DFT results

DFT-PBEsol run on cubic Ca2 Ge1 O6 Si1 in Fm-3m, 1/1 SL finished: bulk modulus = 211 GPa
DFT-HSE06 run on rhombohedral As1 Mn1 Te2 in R-3m, 1/1 SL finished: density of states within about 0.4 eV of the Fermi level = 0.515 states/eV per atom, spin polarisation near the Fermi level = -28.11 %, largest spin moment on one atom = 4.370 μB
WC run on Sc3TiNiPt in P4/mmm, 1 + 1 superlattice finished: net moment = 0.00 μB/atom
DFT-r2SCAN run on tetragonal Co2 Ir2 Rh1 in P4/m, 1/1 SL finished: net moment = 0.98 μB/atom
PET-OMat-S (machine-learned potential) run on trigonal Ag2 Li1 Sb2 Yb1 in P-3m1 finished: shear modulus (Hill average) = 18.44 GPa, Young's modulus (Hill average) = 50.35 GPa, elastic constant C11 = 114.2 GPa, elastic constant C12 = 45.24 GPa, elastic constant C13 = 40.05 GPa, elastic constant C33 = 86.63 GPa
PBEsol+DMFT run on PdPtZn2O4 in R-3m, 1 + 1 superlattice finished: largest lasting moment of a d shell in the paramagnet = 0.065 μB, largest instantaneous moment of a d shell = 0.827 μB, mass enhancement of the quasiparticles = 1.034
DFT-PBEsol run on cubic Cd3 Nb1 in Pm-3m finished: volume = 18.8 Å³/atom; vs expt.: volume 18.72 Å³/atom (diffraction)
DFT-PBEsol run on hexagonal Pd1 Pt1 Si1 in P63mc finished: density of states within about 0.4 eV of the Fermi level = 0.302 states/eV per atom
MACE-MPA-0 (machine-learned potential) run on Pt2AgGa in P4/mmm finished: bulk modulus = 152 GPa
SevenNet-0 (machine-learned potential) run on IrCo3 in Imm2 finished: energy of formation = 0.04 eV/atom
PET-OMat-S (machine-learned potential) run on monoclinic Cu5 Mo1 Rh1 Ta1 in Cm, 2/2 SL finished: energy of formation = 0.14 eV/atom
DFT-PBEsol run on tetragonal cadmium diarsenide in I4122 finished: elastic constant C44 = 32.08 GPa, Poisson's ratio (Hill average) = 0.304
PET-MAD-S 1.6+D3(BJ) (machine-learned potential) run on monoclinic Cd2 S1 Se1 Te2 Zn2 in C2, 1/1 SL finished: elastic Debye temperature = 208.7 K
RPA@r2SCAN run on cubic perovskite SrNbO3 in Pm-3m finished: energy of formation = -3.02 eV/atom
DFT (LDA) run on orthorhombic zirconium titanate in Pmn21, 2/2 SL finished: calculated band gap = 2.62 eV; vs expt.: ZrTiO4 (alloy, Pbcn): band gap 3.65 eV (diffuse reflectance at room temperature)
v2-sregTM run on tetragonal Ag2 Cu2 Ga1 In1 Sc2 in P-4m2, 1/1 SL finished: density of states within about 0.4 eV of the Fermi level = 0.372 states/eV per atom